{"compound": "ordered Ge0.5Si0.5O2", "space_group": "P21", "method": "PBE", "orientationally averaged effective hole mass (harmonic average) [m0]": 2.551}
{"compound": "Li6S2HBr", "space_group": "C2", "method": "PBEsol", "volume [Å3/atom]": 17}
{"compound": "Ti2Co", "space_group": "Fm-3m", "method": "PBE", "density of states N(E) averaged over approximately E_F ± 0.2 eV [states/eV per atom]": 0.984, "mean Fermi velocity ⟨v_F⟩ [10⁵ m/s]": 2.979, "shear modulus (VRH average) [GPa]": 14.49, "Hill-averaged Young's modulus [GPa]": 41.92, "elastic modulus C11 [GPa]": 216.0, "elastic modulus C12 [GPa]": 88.88}
{"compound": "cementite-type tricobalt carbide", "system": "uniaxial strain ∥ [100]: -2.4%", "method": "PBEsol", "a-axis lattice constant [angstrom]": 4.760, "b lattice parameter [angstrom]": 6.629, "unit-cell parameter c [angstrom]": 4.403, "crystal density [g/cm^3]": 9.026, "average nearest-neighbor distance ⟨d_NN⟩ [angstrom]": 1.914, "shortest center-to-vertex distance in the C coordination polyhedron [angstrom]": 1.891, "experimental value": "Co3C (Pnma): a = 4.993, b = 6.707, c = 4.444 Å (diffraction reference data, on the paper's own axes); unstrained Co3C (Pnma): density 8.07 g/cm³ (X-ray density)"}
{"compound": "Al3GaO6", "space_group": "R-3", "method": "PBEsol", "remark": "doubtful: it includes the strain energy of another functional's geometry", "E_f [eV atom⁻¹]": -2.8}
{"compound": "NiSbSe4", "space_group": "P2/m", "method": "PET-OMat-S (machine-learned potential)", "remark": "doubtful: it relaxed to a cell whose proportions differ from the given one's by over 8%", "bulk modulus B_0 [GPa]": 25}
{"compound": "Hf4CAs4", "space_group": "I4/mmm", "system": "on the lattice of Hf4CP4", "method": "SCAN", "computed E_g [eV]": 0.0}
{"compound": "NaLaTi2O6", "space_group": "Amm2", "system": "+2.4% biaxial strain in the (010) plane", "method": "PBEsol", "volume [Å3/atom]": 12}
{"compound": "cobalt aluminate spinel", "method": "PBEsol", "remark": "not the ground state", "crystal density [g/cm^3]": 4.441, "average nearest-neighbor distance ⟨d_NN⟩ [angstrom]": 1.921, "a-axis lattice constant [angstrom]": 8.088, "mean Co-site bond distance (CN = 4) [angstrom]": 1.945, "experimental value": "density 4370 kg/m³ (291 K), a = 8.105 Å (spinel)"}
{"compound": "Ni3PtGeSi3", "space_group": "Pm", "system": "ε_biax = +2.4% in the (001) plane", "method": "PBE", "density of states N(E) averaged over approximately E_F ± 0.2 eV [states/eV per atom]": 0.287, "strain energy per atom [meV per atom]": 10.97, "average in-plane stress (tensile positive) [GPa]": 5.307}
{"compound": "MnFeAs", "space_group": "P-62m", "method": "LDA", "computed E_g [eV]": 0.0}
{"compound": "TiHfPb2O6", "space_group": "Fm-3m", "system": "uniaxial strain ∥ [110]: -1.2%", "method": "SevenNet-0 (machine-learned potential)", "strain energy per atom [meV per atom]": 0.961, "stress along the uniaxial loading direction (positive for tension) [GPa]": -2.015}
{"compound": "In6N5P", "space_group": "P3m1", "method": "PET-OMat-S (machine-learned potential)", "elastic modulus C44 [GPa]": 37.01, "polycrystalline Poisson's ratio ν (Hill average)": 0.319, "hardness (Vickers, empirical estimate) [GPa]": 6.375, "polycrystalline longitudinal sound velocity [km s⁻¹]": 5.049, "speed of sound (shear waves, polycrystal) [km s⁻¹]": 2.604, "elastic-constant Debye temperature T_D [K]": 334.0}
{"compound": "CsRbBi2F8", "space_group": "P2/m", "system": "+0.5% biaxial strain in the (010) plane", "method": "PBEsol", "maximum distance from F to its first-shell neighbors [angstrom]": 2.595, "strain perpendicular to the (010) plane [%]": -0.429}
{"compound": "Al4P2NSb", "space_group": "Pmm2", "method": "PBEsol", "remark": "without LO-TO splitting", "highest phonon wavenumber at q = 0 (without LO–TO splitting) [cm⁻¹]": 631}
{"compound": "Si4C3Ge", "space_group": "P63mc", "method": "LAK", "remark": "doubtful: it includes the strain energy of another functional's geometry", "E_f [eV atom⁻¹]": 0.1}
{"compound": "ordered Ga0.4Al0.6N", "space_group": "I-4m2", "system": "under 6 GPa pressure", "method": "TPSS", "CBM effective mass [m0]": 0.26}
{"compound": "Zn2CaO3", "space_group": "R3", "system": "under 5 GPa pressure", "method": "PBEsol", "a-axis lattice constant [angstrom]": 5.774, "unit-cell parameter c [angstrom]": 15.98, "crystal density [g/cm^3]": 4.726, "average nearest-neighbor distance ⟨d_NN⟩ [angstrom]": 1.981, "mean Ca-site bond distance (CN = 4) [angstrom]": 2.180}
{"compound": "SnPbAu2Li4", "space_group": "R3m", "method": "MACE-MPA-0 (machine-learned potential)", "volume [Å3/atom]": 18}
{"compound": "Zn7HgSeTe7", "space_group": "Pm", "system": "uniaxial strain ∥ [001]: +1%", "method": "PET-OMat-S (machine-learned potential)", "volume [Å3/atom]": 30}
{"compound": "CsB3C5", "space_group": "Amm2", "method": "PBEsol", "volume [Å3/atom]": 16}
{"compound": "Ni2CoRh", "space_group": "C2/m", "method": "SevenNet-l3i5 (machine-learned potential)", "bulk modulus B_0 [GPa]": 253}
{"compound": "ordered Zr0.5Ti0.5O2", "space_group": "F-43m", "method": "AM05", "E_f [eV atom⁻¹]": -3.1, "experimental value": "ZrTiO4 (Pbcn): formation enthalpy -2024.1 kJ/mol (298 K)"}
{"compound": "NbWS2Se2", "space_group": "P-6m2", "system": "+2% biaxial strain in the (0001) plane, other dimensions held", "method": "optB88-vdW", "density of states N(E) averaged over approximately E_F ± 0.2 eV [states/eV per atom]": 0.546, "strain energy per atom [meV per atom]": 11.76, "average in-plane stress (tensile positive) [GPa]": 4.292}